PBE+D3(BJ) run on Se4SnV (P-3m1, trigonal) finished: DOS within ~0.4 eV of E_F = 0.482 states/eV per atom, spin polarization near E_F = 69.63 %, highest spin moment of any atom = 1.329 μ_B
HSE06@PBE run on MoSe3TeW, sheet, uniaxially strained in-plane by +1.5%, normal to a shortest lattice vector, remaining dimensions unchanged finished: theoretical bandgap energy = 1.75 eV
PBEsol run on Pb2STe (C2/m, monoclinic), under uniaxial strain of -1.5% in the [001] direction finished: elastic strain energy = 1.124 meV/atom, applied uniaxial stress (σ > 0 for tension) = -0.795 GPa
PET-OMAD-S (machine-learned potential) run on CdIn2Sb4Sn (Cm, monoclinic) finished: bulk modulus = 43 GPa
PBE run on SnPbSi6 (R3m) finished: elastic stiffness coefficient c44 = 35.77 GPa, Poisson's ratio ν_H in the Hill approximation = 0.245, longitudinal wave velocity of the polycrystalline aggregate = 5.288 km/s, isotropic aggregate V_S = 3.074 km/s, Debye temperature from elastic wave velocities = 350.6 K
PBE run on wurtzite zinc(II) selenide (P6_3mc, hexagonal), +3% equibiaxial strain in (0001), other strain components zero (remark: without LO-TO splitting) finished: highest optical phonon frequency at Γ = 191 cm^-1 [experiment: unstrained ZnSe (zinc blende, F-43m): highest zone-centre phonon 205 cm⁻¹ (powder, 300 K, Raman scattering)]
MS2 run on GaNb3 (Pm-3n, cubic), same cell size and shape as V3Ga finished: DOS within ~0.2 eV of E_F = 0.966 states/eV per atom
PBE+D3(BJ) run on zirconium ditelluride (P-3m1, trigonal), +1% isotropic strain within the (0001) plane finished: DOS within ~0.2 eV of E_F = 0.326 states/eV per atom, mean Fermi velocity ⟨v_F⟩ = 5.144 10⁵ m/s, elastic strain energy = 1.301 meV/atom, avg. in-plane stress (+ = tension) = 0.829 GPa
PET-OMAD-S (machine-learned potential) run on CHf4N2 (Cmme, orthorhombic) finished: V/N = 13.3 Å3/atom
PBEsol run on InSn3 (Fm-3m) finished: V/N = 26.3 Å3/atom
r2SCAN run on hcp technetium, +2.4% strain along [1-100], no Poisson relaxation finished: theoretical bandgap energy = 0.00 eV [experiment: unstrained Tc (P63/mmc): band gap 0 eV (a metal, no gap)]
PBE run on AuCsSe (Cmcm, orthorhombic), +3.6% strain along [100], no Poisson relaxation finished: relative permittivity ε_r (electronic contribution, averaged over directions) = 4.193, orientationally averaged refractive index in the long-wavelength limit = 2.048